First-principles data

When the Mo(CH₃NCH₂)_ads → Mo_ads + CH₃NCH₂_ads step on the Si-terminated Mo₃Si(110) surface is calculated with rev-vdW-DF2 (remark: this method missed its lab check), the barrier height from the adsorbed reactant to the transition state is 1.09 eV.
We ran PBEsol on r2SCAN+rVV10 geometries on a shorted capacitor of polar (Pca21) Hf0.5Zr0.5O2 (111) between Ru(0001) electrodes (6 cation planes thick, ordered alloy, hcp Ru strained to fit the film, abrupt single-domain model, polarization counted from cubic fluorite, polarized from bottom to top, with one added H atom just under cation plane 3 from the bottom (by its place in the cubic fluorite), one per 45 Å², neutral cell) (remark: not checked against measurements) and found that its formation energy of the added H (relative to H2 at 0 K, uncorrected) is 0.76 eV.
When Zn substituting for one Si atom at a depth of 0.3 Å in Ni/Si-terminated NiSi(111) (lattice constants ordered b < a < c) is calculated with r2SCAN+rVV10 on rescaled rev-vdW-DF2 geometries (remark: the same calculation in rev-vdW-DF2 missed its lab check on pure metals), the substitutional formation energy E_form (Zn supplied by solid zinc, Si removed to solid silicon) is 0.37 eV and the segregation energy relative to the equivalent site 4.9 Å below the surface (negative if this site is favored) is -0.28 eV.
We ran r²SCAN on an In atom (with a share of the trapped electrons; neighbours O at 2.12, 2.16 and 2.28 Å; nearest metal Zn at 2.60 Å; 1.79 Å from the defect) at an O vacancy (charge 0; the missing O was bonded to 1 In and 2 Zn; nearest metals Zn at 1.6 Å, In at 1.8 Å, Zn at 2.1 Å, Zn at 3.8 Å and In at 4.0 Å) in InGaZnO₄ in a low-density amorphous state at 5.24 g/cm³ (remark: not checked against measurements; a learned potential made the glass; with the core hole its sign may differ) and found that its initial-state In 1s core-level shift (CLS) from the mean In binding energy in the defect-free film is 0.47 eV and its ΔE_B(In 1s, initial state) with respect to the same site in the defect-free cell is 0.39 eV.
When GaN (P63mc) with Se on 1.39% of the N sites (6.1×10²⁰ cm⁻³) (periodic array of neutral dopants, at the undoped r2SCAN lattice, no spin-orbit coupling) is calculated with TASK on r2SCAN geometries (remark: the same calculation in HSE06 missed its lab check), the calculated band gap change of the undoped host at the same electron concentration in a jellium background is -0.024 eV, the increase in the absorption threshold energy on adding the same number of electrons to the undoped host in jellium is 1.050 eV, the Drude effective mass of the pure host with as many conduction electrons on a homogeneous positive background is 0.362 mₑ and the Drude plasma frequency of the pristine host with the same electron concentration and a uniform compensating background is 1.53 eV.
When a Zn atom (neighbours O at 1.94, 1.95, 1.98 and 2.01 Å; nearest metal Ga at 3.15 Å; 2.33 Å from the defect) at interstitial H (charge 0; as H on metal; nearest metals Zn at 1.8 Å, Zn at 2.3 Å, Ga at 2.5 Å, Ga at 2.9 Å and Ga at 3.1 Å) in amorphous Ga-Zn-O with Ga:Zn = 5:1 is calculated with LAK on r2SCAN geometries (remark: a learned potential made the glass; the isotropic part lacks core polarization; this form is never the stable one in HSE06), the ⁶⁷Zn isotropic hyperfine parameter A_iso is -10.0 MHz, the smallest-magnitude ⁶⁷Zn A-tensor principal component is -7.9 MHz, the intermediate-magnitude ⁶⁷Zn A-tensor principal component is -10.7 MHz and the largest-magnitude principal value of the ⁶⁷Zn hyperfine tensor is -11.6 MHz.
When the dissociation of adsorbed Al(N(CH₃)₂)(CH₃) into adsorbed Al(CH₃) and adsorbed N(CH₃)₂ on Al/Sc-terminated Al₃Sc(111) is calculated with harmonic transition-state theory on rev-vdW-DF2 (remark: this method missed its lab check on barriers; the saddle has no imaginary mode on a rigid slab), the log10 k_fwd (s⁻¹) at 200 °C is 6.1, the log10 k_fwd (s⁻¹) at 300 °C is 7.4, the log10 k_fwd (s⁻¹) at 400 °C is 8.3 and the log10 k_b (s⁻¹ per site, unit coverages) at 300 °C is 10.1.
When the dissociative attachment of a free electron to SiFBrI₂ (gas phase, products SiBrI₂⁻ and F) is calculated with r2SCAN-D4//ωB97X-D3(BJ) (remark: not checked against measurements), the thermochemical onset at 0 K is 3.05 eV.
We ran HSE on a vanadium substitutional on Y in cubic Y₂O₃ (24d Wyckoff site with 6 oxygen neighbors, average site–O distance 2.28 Å) (remark: this method missed its lab check on levels) and found that its no-phonon line energy for electron trapping by the defect in charge state +1 is 3.00 eV, its Franck-Condon shift d_FC for capture of an electron by a center of charge +1 is 1.39 eV, its average phonon energy for electron capture in charge state +1 is 71 meV, its lower bound on the electron–phonon coupling strength (Huang–Rhys S) for electron capture at defect charge +1 is 19.6, its classical electron capture barrier for charge state +1 is 0.47 eV and its vertical emission energy for radiative electron capture by the +1 state is 1.61 eV.
We ran HSE on a Si substitutional on Hf (Si_Hf) in triclinic Hf1 O4 Zr1 (P1̄) (ordered alloy, chemical potentials referenced to the elemental phases) (remark: a hybrid suits this metal reservoir poorly; not checked against measurements) and found that its formation energy in the -2 charge state with the Fermi level at the valence band maximum is 14.37 eV.
When an O atom (in O3Ru; bonded to Ru, and to Al and Ru of the surface) of reacted RuO4 (split into O2Ru (on Al and Ru) and 2 × O (on Al and Ru)) on bare (110) face of RuAl (surface concentration Γ = 1.00 nm⁻²) is calculated with RPBE ΔSCF on r2SCAN+rVV10 geometries (remark: not checked against measurements; other products may be lower), the O 1s CLS vs. Ru-bonded O in gas-phase RuO₄ (WF of the adsorbate-free surface added) is -4.55 eV.
When the reaction ZnEt2 → ZnEt* + Et* (dissociative adsorption) on bare TiN(100) facet (A = 1.16 nm² per surface cell) is calculated with RPBE//r2SCAN+rVV10 (remark: not checked against measurements), the adsorption energy before reaction, E(adsorbed) − E(separated) is 0.35 eV and the reaction energy with the separated reactants as the zero of energy, to the product is 1.14 eV.
When Sc-doped polar orthorhombic Hf₀.₅Zr₀.₅O₂ (Pca2₁) with Sc on 6.25% of cation sites and charge-compensating vacancies on 1.56% of O sites ((111)-oriented film at -1% epitaxial strain, biaxial, one Hf₁₅Zr₁₅Sc₂O₆₃ special quasirandom structure, uniform switching through the Pbcm phase, oxygen ions passing through the cation planes) is calculated with DFT-LDA (remark: not checked against measurements), the barrier height for polarization switching is 143.7 meV per formula unit, the energy of the switched state referenced to the as-built state, dopants staying on the same sites is 5.6 meV per formula unit and the P_s = ΔP/2 along the c axis is 65.9 μC cm⁻².
We ran r²SCAN on AlN (wurtzite), Mg content 25% and Ta content 12.5% of cation sites ((0001) film, 0% biaxial strain, Al₃₀Mg₁₂Ta₆N₄₈ SQS cell, homogeneous polarization switching via the h-BN-like structure) (remark: the same calculation in r2SCAN+rVV10 missed its lab check; real films switch at far lower fields) and found that its forward-switching intrinsic E_c, from the steepest gradient of the energy–polarization path is 22.9 MV/cm and its intrinsic coercive field from the maximum slope of the switching path, backward is 21.5 MV/cm.
When orthorhombic B3 Si1 (Imma) is calculated with rev-vdW-DF2 (remark: on a k-mesh that can miss the band edges), the calculated energy gap is 1.46 eV. Experiment gives B3 Si1 (Imma) a band gap of 2.0 eV (diffuse reflectance).
We ran harmonic transition-state theory on optB88-vdW//rev-vdW-DF2 on the elementary step N(CH₃)₂* + * → CH₃NCH₂* + H* on tetragonal WSi₂(112) with Si termination (remark: the same calculation in rev-vdW-DF2 missed its lab check on barriers; the surface itself rearranges) and found that its log10 k_b (s⁻¹ per site, unit coverages) at 300 °C is 5.1.
When the band of the antisymmetric C-H stretch of CH3 bonded to Si (2 modes per cell) at the reacting site after the step SiH3CH3(g) → SiH2CH3* + H* (at the two atoms of one dimer (bare Ge and bare Ge)) on Si(001)-(2×1) surface terminated with hydrogen except at the reaction site (in-plane cell area of 2.4 nm²) is calculated with r2SCAN+rVV10 (remark: the product may have lower forms), the min. harmonic freq. in the band is 3098 cm^-1 and the harmonic wavenumber of the highest mode in the band is 3114 cm^-1.
We ran rev-vdW-DF2 on the reaction Ir(cyclo[CH2CHCHCHCHCH])(MeCp)* → Ir(MeCp)* + cyclo[CH2CHCHCHCHCH]* on Ir(211) (remark: this method missed its lab check; a pose with a barely broken bond is lower; an earlier saddle may be higher; the top lies below the separated reactants or products) and found that its barrier height from the adsorbed reactant to the transition state is -0.04 eV.
We ran transition-state theory on rev-vdW-DF2//r2SCAN+rVV10 on the etch step HCl(g) → Cl (on 1 Ti) + H (on 1 O) (HCl splitting its H-Cl bond, starting over Ti and O) on hydroxylated anatase TiO2(001), with 4.7 terminal OH per nm² (1.28 nm² cell) (remark: not checked against measurements) and found that its log10 of the reaction rate per free site (s⁻¹) from the gas at 1 Torr and 25 °C is 3.3, its log10 of the reaction rate per free site (s⁻¹) from the gas at 1 Torr and 250 °C is 3.1, its log10 of the reaction rate per free site (s⁻¹) from the gas at 1 Torr and 600 °C is 3.2, its lg(k/s⁻¹) at 25 °C, reactant already adsorbed is 9.2 and its lg(k/s⁻¹) at 250 °C, reactant already adsorbed is 10.4.
We ran scalar-relativistic CCSD(T) on the Ca–Pd pair (neutral atoms, isolated) (lowest-energy state found, with respect to the isolated atoms) (remark: not checked against measurements) and found that its interaction energy ΔE_int at 0.3 Å is 6398.7 eV, its interaction energy ΔE_int at 0.35 Å is 4317.9 eV, its interaction energy ΔE_int at 0.4 Å is 3013.5 eV, its interaction energy ΔE_int at 0.45 Å is 2174.8 eV, its interaction energy ΔE_int at 0.5 Å is 1609.3 eV and its interaction energy ΔE_int at 0.6 Å is 932.6 eV.
We ran RPBE//r2SCAN+rVV10 on the removal of one surface atom as AlF(g) on initially bare Al(111), after adsorbing 7.3 F per nm² (0.83 nm² cell) (remark: not checked against measurements; a rebuilt layer, which a real surface needn't reach; an upper bound) and found that its removal energy at the easiest site found, with any ligands taken from the surface is 1.82 eV.
We ran r2SCAN molecular dynamics on one impact of a neutral 75 eV Ar atom on monolayer of MoS2 (incident along the normal, aimed at a point 0.1 Å from the middle of the widest gap between the top atoms, on a line that passes 1.73 Å from S at the top and 1.87 Å from S at the top, slab at 0 K, depths below the host's highest atom, negative above it) (remark: one trajectory, not a mean) and found that its lattice kinetic energy of the slab at time 22.6 fs is 5.15 eV, its lattice kinetic energy of the slab at time 31.3 fs is 6.92 eV, its lattice kinetic energy of the slab at time 40.5 fs is 11.58 eV, its lattice kinetic energy of the slab at time 53.7 fs is 10.83 eV, its lattice kinetic energy of the slab at time 62.1 fs is 7.07 eV and its lattice kinetic energy of the slab at time 102.3 fs is 10.79 eV.
When the gas-phase dissociative electron attachment e⁻ + IrMeF3 → IrMeF2⁻ + F is calculated with CCSD(T)//ωB97X-D3(BJ) (remark: not checked against measurements; a ground state's spin is unsure), the thermochemical onset at 0 K is 0.39 eV.
When an isolated pair of neutral Se and Ir atoms (lowest electronic state found, spin-unrestricted) is calculated with scalar-relativistic Hartree-Fock (remark: unlike r2SCAN's), the net number of unpaired electrons at 1.2 Å is 3 and the net number of unpaired electrons at 1.8 Å is 3.
When the gas-phase dissociation SiMe2(OSiH3) → SiMe2 + SiH3O is calculated with PBE0-D3(BJ)//ωB97X-D3(BJ) (remark: not checked against measurements), the D_0 is 4.57 eV.
When IrCl₂* dissociation to IrCl* + Cl* on Si-terminated IrSi(011) (cell axes ordered b < a < c) is calculated with optB88-vdW//rev-vdW-DF2 (remark: the same calculation in rev-vdW-DF2 missed its lab check; the saddle has no imaginary mode on a rigid slab; the top lies below the separated reactants or products), the barrier height from the adsorbed reactant to the transition state is -0.04 eV.
When an O atom (bonded to 2 In and 1 Ga; 3.68 Å from the defect) at interstitial H (charge -1; as H on metal; nearest metals In at 1.8 Å, Ga at 2.6 Å, Zn at 2.7 Å, Zn at 2.7 Å and In at 2.7 Å) in amorphous indium gallium zinc oxide with an atomic ratio of In:Ga:Zn = 2:1:1 is calculated with LAK on r2SCAN geometries (remark: such values missed their lab check; a learned potential made the glass; usually not the lowest form at this charge; includes a lasting rearrangement of the glass), the ¹⁷O quadrupole coupling C_Q (eQV_zz/h) is 4.70 MHz.
We ran HSE06-D3//r2SCAN+rVV10 on Hf(OiPr)4 adsorbed on dried amorphous SiO2, with strained, exposed Si and 1.4 free OH per nm² (0.34 intact molecules per nm²) (remark: the same calculation in r2SCAN+rVV10 missed its lab check; one small patch, and a learned potential made the glass; counts from the monomer, though the vapour can be largely dimers; the surface is metastable, as it has a lower form; at best metastable, as a reacted form is lower in r2SCAN+rVV10) and found that its adsorption energy (negative if bound) is -3.49 eV.
We ran PBE0-D3(BJ)//ωB97X-D3(BJ) on the gas-phase dissociative electron attachment e⁻ + Sn(OH)(acac) → Sn(acac) + OH⁻ (acac: acetylacetonato) (remark: not checked against measurements) and found that its thermochemical onset at 0 K is 2.35 eV.
We ran PBE0-D3(BJ)/SMD//B3LYP-D4 on acid hydrolysis of the Si–N bond in the SiBN cluster model Si(NH₂)₃-NHBH₂ by aqueous H₃O⁺ (3 additional explicit water molecules, 1 M etchant, associative mechanism) (remark: this method missed its lab check; probably overstates the barrier, as another protonated group would leave first; ωB97M-V's Si-N barriers are far below those from measured etch rates) and found that its overall free-energy barrier ΔG‡ (25 °C, largest climb from the reactants or any earlier minimum) is 113.8 kJ mol⁻¹ and its log10 of the pseudo-first-order Eyring rate constant per bond in s⁻¹ at 25 °C and 1 mol/L etchant is -7.1.
We ran r2SCAN+rVV10 on the reaction Ge2H5* → GeH2* + GeH3* (decomposition of an adsorbed fragment; the group's GeH3 moves to a surface Ge atom that is three or more bonds from its site, and its Ge atom bonds to a surface Ge atom that is bonded to its site) at the two atoms of one dimer (Ge-Ge2H5 and Ge-H) on otherwise bare Si(001)-2×1 with a single-atomic-layer Ge termination (A = 2.36 nm² per surface cell) (remark: other bonds change too) and found that its ZPE correction to E_a is -0.09 eV and its ΔE_ZPE of the reaction is -0.04 eV.
When a surface Si atom (bonded to 3 N, and to C of the adsorbate; 0.3 Å below the adsorbate-free surface's top heavy atom; one of 2 alike) beside intact adsorbed aniline on β-Si₃N₄ (0001) surface without adsorbates (surface concentration Γ = 0.67 nm⁻²) is calculated with r2SCAN+rVV10 (remark: the surface is metastable, as it has a lower form), the shortest Si–N bond is 1.70 Å, the max. Si-N bond distance is 1.77 Å and the surface–adsorbate Si–C bond length is 1.84 Å.